{"formula": "Mg3CdZnSeTe4", "sg": "Cm", "xc": "hybrid DFT (HSE06)", "theoretical smallest direct gap [eV]": 2.231}
{"formula": "SnS", "sg": "Imm2", "xc": "hybrid DFT (HSE06)", "remark": "doubtful", "theoretical smallest direct gap [eV]": 1.409, "expt.": "SnS (orthorhombic, Pnma): smallest direct gap = 1.3 eV"}
{"formula": "C4H9NO2S", "sg": "P-1", "xc": "GW (G0W0@PBEsol)", "theoretical smallest direct gap [eV]": 7.625}
{"formula": "orthorhombic In2W3O12", "case": "+1.5% biaxial strain in the (001) plane", "xc": "DD-RSH-CAM", "theoretical smallest direct gap [eV]": 8.579}
{"formula": "HfZrTiS3Se3", "sg": "Cm", "xc": "HSE06+D3(BJ)", "theoretical smallest direct gap [eV]": 1.057, "median energy of the optical transitions [eV]": 3.692}
{"formula": "Lu6MoO12", "sg": "R-3", "case": "on the lattice of Sc6MoO12", "xc": "hybrid DFT (HSE06)", "theoretical smallest direct gap [eV]": 3.470, "shear modulus (Hill average) [GPa]": 93.08, "Young's modulus (Hill average) [GPa]": 250.6, "elastic constant C11 [GPa]": 403.7, "elastic constant C12 [GPa]": 248.4, "elastic constant C13 [GPa]": 179.4}
{"formula": "Al7PSb6", "sg": "I-4m2", "case": "+1.5% uniaxial strain along [100]", "xc": "DFT (PBEsol)", "theoretical smallest direct gap [eV]": 0.675}
{"formula": "NiC2O4", "sg": "P21/c", "xc": "hybrid DFT (HSE06)", "theoretical smallest direct gap [eV]": 4.598, "largest spin moment on one atom [μB]": 1.745}
{"formula": "C6H10N2O4", "sg": "Ibam", "case": "at 2 GPa", "xc": "r2SCAN+D3(BJ)", "theoretical smallest direct gap [eV]": 1.680}
{"formula": "C5H5BO4", "sg": "P21/c", "case": "+1.2% biaxial strain in the (001) plane", "xc": "r2SCAN+D3(BJ)", "theoretical smallest direct gap [eV]": 2.757}
{"formula": "C13H11Br2N2Sb", "sg": "Cm", "case": "+1.6% biaxial strain in the (001) plane, other dimensions held", "xc": "BEEF-vdW", "theoretical smallest direct gap [eV]": 2.051}
{"formula": "InGaS3", "sg": "P61", "case": "at 1.5 GPa", "xc": "M08-SO", "theoretical smallest direct gap [eV]": 5.227, "expt.": "InGaS3 (P61) at ambient pressure: band gap = 2.73 eV (imaging spectroscopic ellipsometry)"}
{"formula": "HfSn4Se10", "sg": "P-3m1", "case": "-4.5% uniaxial strain along [1-100], other dimensions held", "xc": "HSE06+D3", "theoretical smallest direct gap [eV]": 1.500, "energy relative to the unstrained cell [meV/atom]": 20.17, "uniaxial stress, positive in tension [GPa]": -5.689}
{"formula": "BaSrAl4S8", "sg": "C222", "case": "+2% biaxial strain in the (100) plane, other dimensions held", "xc": "SG4", "theoretical smallest direct gap [eV]": 3.884}
{"formula": "K2SBr3Cl3", "sg": "Fmm2", "xc": "hybrid DFT (HSE06)", "theoretical smallest direct gap [eV]": 2.794, "median energy of the optical transitions [eV]": 5.221}
{"formula": "Ir2As3N", "sg": "P21", "case": "on the lattice of Ir2P3N", "xc": "DFT (PBEsol)", "theoretical smallest direct gap [eV]": 0.547}
{"formula": "Ga8Se5S3", "sg": "P3m1", "case": "at 0.5 GPa", "xc": "HSE06+D3", "theoretical smallest direct gap [eV]": 2.033}
{"formula": "SrMg3Ge8O20", "sg": "Pm", "xc": "hybrid DFT (HSE06)", "theoretical smallest direct gap [eV]": 4.636, "median energy of the optical transitions [eV]": 12.42}
{"formula": "Bi3S3O2", "sg": "I4/mmm", "case": "at 2 GPa", "xc": "HSE06+D3", "theoretical smallest direct gap [eV]": 0.671}
{"formula": "Ge3Si2", "sg": "Imma", "xc": "AM05", "theoretical smallest direct gap [eV]": 0.490}
{"formula": "C2N2", "sg": "Pbca", "case": "-1% biaxial strain in the (001) plane", "xc": "GW (G0W0@r2SCAN)", "theoretical smallest direct gap [eV]": 8.965}
{"formula": "Zr2HfS2Se4", "sg": "P3m1", "case": "+1.5% biaxial strain in the (0001) plane", "xc": "PBEsol0", "theoretical smallest direct gap [eV]": 2.437, "median energy of the optical transitions [eV]": 5.584}
{"formula": "CdMgSSe", "sg": "Pmm2", "xc": "DFT (r2SCAN)", "theoretical smallest direct gap [eV]": 2.029}
{"formula": "C4H8N3O4As", "sg": "P1", "case": "at 2 GPa", "xc": "HSE06+D3(BJ)", "theoretical smallest direct gap [eV]": 4.499, "hole mass (harmonic mean over directions) [m_e]": 4.128}